Computed values

DFT-r2SCAN gives lithium dysprosium erbium sulfide (Li4DyEr3S8) (R-3m, rhombohedral) a volume of 20.0 Å^3/atom.
r2SCAN+rVV10 gives BaAg2Se2 (I41/amd) a volume of 28.8 Å^3/atom.
DFT-r2SCAN predicts that intermetallic Ca2NiCuGa (Imm2, orthorhombic) has a volume of 19.9 Å^3/atom.
DFT-r2SCAN gives francium americium fluoride (FrAm2F8) (C2/m, monoclinic) a volume of 16.6 Å^3/atom.
DFT-r2SCAN gives intermetallic Pd4Pt3In (C2/m, monoclinic) a volume of 15.6 Å^3/atom.
r2SCAN+U predicts that LaZnNiFeO6 (Cm, monoclinic) has a volume of 10.6 Å^3/atom.
r2SCAN+rVV10 gives Cs2RbPdO2 (Pnnm) a volume of 26.6 Å^3/atom.
r2SCAN+U gives copper manganese oxide (Cu3Mn4O12) (Immm, orthorhombic) a volume of 9.5 Å^3/atom.
r2SCAN+rVV10 predicts that silver protactinium chloride (Ag3PaCl8) (C222, orthorhombic) has a volume of 26.6 Å^3/atom.
r2SCAN+U predicts that MgFe2(PO4)2 (C2/c, monoclinic) has a volume of 11.5 Å^3/atom.
DFT-r2SCAN gives intermetallic Ca2Rh4InGa3 (P-4m2, tetragonal) a volume of 18.8 Å^3/atom.
Experimentally, Ca3Rh8B6 (Fmmm) has a volume of 13.37 Å³/atom (diffraction). DFT-r2SCAN predicts that Ca3Rh8B6 (Fmmm) has a volume of 13.4 Å^3/atom.
DFT-r2SCAN gives intermetallic La7Fe2Zn (P4/mbm, tetragonal) a volume of 30.6 Å^3/atom.
Experimentally, C2H10N2O6P2Zn2 (P21/c) has a volume of 10.21 Å³/atom (298 K, diffraction). r2SCAN+rVV10 predicts that C2H10N2O6P2Zn2 (P2_1/c, monoclinic) has a volume of 9.9 Å^3/atom.
DFT-r2SCAN predicts that TaNi4Pt (F-43m) has a volume of 12.1 Å^3/atom.
DFT-r2SCAN gives niobium vanadium carbide (NbVC2) (R-3m, rhombohedral) a volume of 10.1 Å^3/atom.
DFT-r2SCAN gives cerium promethium samarium nitride (CePm2SmN4) (P2/m, monoclinic) a volume of 16.3 Å^3/atom.
DFT-r2SCAN gives Y3RuIn (Fmmm) a volume of 25.5 Å^3/atom.
r2SCAN+rVV10 predicts that barium gadolinium titanium sulfide (Ba3GdTiS6) (R-3c, rhombohedral) has a volume of 25.8 Å^3/atom.
DFT-r2SCAN predicts that BaIn3 (P63/mmc) has a volume of 32.3 Å^3/atom.
r2SCAN+rVV10 predicts that CuAu2InTe4 (I-42m) has a volume of 29.5 Å^3/atom.
DFT-r2SCAN predicts that intermetallic ScPd6In8 (R-3, rhombohedral) has a volume of 20.0 Å^3/atom.
r2SCAN+U+rVV10 predicts that sodium indium vanadium chloride (NaIn2VCl6) (Pnnm, orthorhombic) has a volume of 25.5 Å^3/atom.
DFT-r2SCAN gives cesium protactinium oxide (Cs4PaO5) (P-1, triclinic) a volume of 23.9 Å^3/atom.
DFT-r2SCAN gives intermetallic SrScSn (P4/nmm, tetragonal) a volume of 31.4 Å^3/atom.
DFT-r2SCAN predicts that intermetallic La2MgAg (P4/mmm, tetragonal) has a volume of 29.5 Å^3/atom.
r2SCAN+U predicts that thallium silver uranium chloride (TlAg2UCl8) (P-1, triclinic) has a volume of 31.0 Å^3/atom.
r2SCAN+rVV10 predicts that Rb2ZnGeSe4 (I-42m) has a volume of 27.5 Å^3/atom.
DFT-r2SCAN gives niobium molybdenum zinc carbide (Nb2Mo4Zn3C3) (C2/c, monoclinic) a volume of 13.5 Å^3/atom.
DFT-r2SCAN predicts that AmB4O8 (C2/c, monoclinic) has a volume of 8.6 Å^3/atom.
DFT-r2SCAN gives TaNi6Zn (P4/mmm) a volume of 11.5 Å^3/atom.
r2SCAN+U predicts that barium dysprosium tungsten oxide (Ba2DyWO6) (C2/m, monoclinic) has a volume of 14.9 Å^3/atom.